Simulation summary

Li2NpZrO6 (R3, rhombohedral) was studied in HSE06 hybrid DFT, where its calculated band gap equals 3.91 eV. Tl3Bi3TiSe8 (R-3m, rhombohedral) was studied in r2SCAN+rVV10, where its calculated band gap equals 0.71 eV. Na2CePaSe4 (P2/m, monoclinic) was studied in HSE06 hybrid DFT, where its calculated band gap equals 0.00 eV. TlNpO3(TeO3) (P1, triclinic) was studied in r2SCAN meta-GGA, where its calculated band gap equals 1.25 eV. Within HSE06 hybrid DFT, YBO2Se (Cmc21, orthorhombic) is found to have a calculated band gap of 3.28 eV. Measurements on it find a band gap of 3.45 eV (optical). Cu5AsSe6 (C2/m, monoclinic) was studied in HSE06 hybrid DFT, where its calculated band gap equals 0.00 eV. Within HSE06 hybrid DFT, CsBiSnTe3 (P21/m, monoclinic) is found to have a calculated band gap of 1.20 eV. Within GW (G0W0 from r2SCAN), orthorhombic GeS (Pnma, orthorhombic) is found to have a calculated band gap of 1.83 eV. Experimentally, GeS (Pnma) has a band gap of 1.77 eV (B16). SnS (Amm2, orthorhombic) was studied in HSE06 hybrid DFT, where its calculated band gap equals 0.00 eV. In the lab, SnS (orthorhombic layered, Pnma) shows a band gap of 1.15 eV (80 K, optical absorption). LaZn2 (Fd-3m, cubic) was studied in r2SCAN meta-GGA, where its calculated band gap equals 0.00 eV. CaMg2CrN4 (Pmn21) was studied in r2SCAN meta-GGA, where its calculated band gap equals 1.99 eV. CaFeGe (P4/nmm, tetragonal) was studied in HSE06 hybrid DFT, where its calculated band gap equals 0.44 eV. AuPO4 (I-4, tetragonal) was studied in HSE06 hybrid DFT, where its calculated band gap equals 3.31 eV. Within HSE06 hybrid DFT, Er2(SO4)3 (Pbcn) (remark: 4f levels left out) is found to have a calculated band gap of 7.82 eV. Within HSE06 hybrid DFT, K3TlBi2S6 (C2/m, monoclinic) is found to have a calculated band gap of 1.88 eV. V2Se3 (P1) was studied in HSE06 hybrid DFT, where its calculated band gap equals 1.03 eV. Within r2SCAN meta-GGA, TiIr2 (C2/m, monoclinic) is found to have a calculated band gap of 0.00 eV. Within HSE06 hybrid DFT, Li3ScBr4Cl2 (C2, monoclinic) is found to have a calculated band gap of 4.59 eV. Within HSE06 hybrid DFT, Co2ZnGe2 (Pmmn, orthorhombic) is found to have a calculated band gap of 0.00 eV. Nd2Zr2O5S2 (I4/mmm, tetragonal) was studied in HSE06 hybrid DFT (remark: 4f levels left out), where its calculated band gap equals 3.31 eV. Within HSE06 hybrid DFT, MnCrNbTe4 (Cm, monoclinic) is found to have a calculated band gap of 0.11 eV. CaLaTi2O6 (Pc, monoclinic) was studied in HSE06 hybrid DFT, where its calculated band gap equals 0.93 eV. Within r2SCAN+rVV10, Sb2OS2 (Cmc21, orthorhombic) is found to have a calculated band gap of 0.73 eV. Ho7PtI12 (R-3, rhombohedral) was studied in HSE06 hybrid DFT (remark: 4f levels left out), where its calculated band gap equals 0.48 eV.